- NaAlS2 [Cc]: HSE06 calculated least direct gap 4.36 eV
- Cs2PtI6 [I4mm]: HSE06 calculated least direct gap 1.05 eV; vs experiment: Cs2PtI6 (Fm-3m): band gap = 1.3 eV (powder, experimental gap)
- cubic RbCaI3 [#221]: HSE06 calculated least direct gap 4.74 eV
- tetragonal Cs2AgCl [#123]: HSE06 calculated least direct gap 1.75 eV
- triclinic Hg3OCl [#2]: r²SCAN+rVV10 calculated least direct gap 1.27 eV
- tetragonal LiAlF4 [#82]: r²SCAN+rVV10 calculated least direct gap 8.06 eV
- Li2ZnCl4 [Fd-3m]: HSE06 calculated least direct gap 5.87 eV
- Cd2OF2 [P-4m2]: HSE06 calculated least direct gap 1.98 eV
- orthorhombic NaAg3O2 [#72]: HSE06 calculated least direct gap 1.79 eV, density 6.43 g/cm³, energy above competing phases -16 meV/atom
- I2O5 [P21/c]: HSE06 calculated least direct gap 4.09 eV, calculated band gap with spin-orbit coupling 3.95 eV
- orthorhombic Tl3NbO4 [#44]: HSE06 calculated least direct gap 3.95 eV, density 7.08 g/cm³, energy above competing phases -28 meV/atom
- orthorhombic GaAsH2Cl2 [#44]: HSE06 calculated least direct gap 3.89 eV
- cubic Tl2SiF6 [#225]: HSE06 calculated least direct gap 6.12 eV
- KHfF5 [P-1]: r²SCAN calculated least direct gap 8.16 eV
- trigonal Cs2GeV2O8 [#147]: HSE06 calculated least direct gap 4.88 eV
- ZnAu2SiSe4 [I-4]: HSE06 calculated least direct gap 0.88 eV
- orthorhombic CeTh2O6 [#71]: HSE06 calculated least direct gap 3.51 eV
- rhombohedral BaBiO3: HSE06 calculated least direct gap 1.82 eV, calculated band gap with spin-orbit coupling 0.67 eV
- orthorhombic CsCuHfTe3 [#63]: HSE06 calculated least direct gap 0.33 eV
- Rb2GeS3 [C2/m]: HSE06 calculated least direct gap 3.27 eV
- trigonal Si3H [#164]: HSE06 calculated least direct gap 2.08 eV
- monoclinic Hg2SCN [#8]: HSE06 calculated least direct gap 1.80 eV
- monoclinic FrUTaO6 [#11]: GGA-PBEsol calculated least direct gap 1.82 eV
- trigonal CsHgCl3 [#154]: HSE06 calculated least direct gap 2.69 eV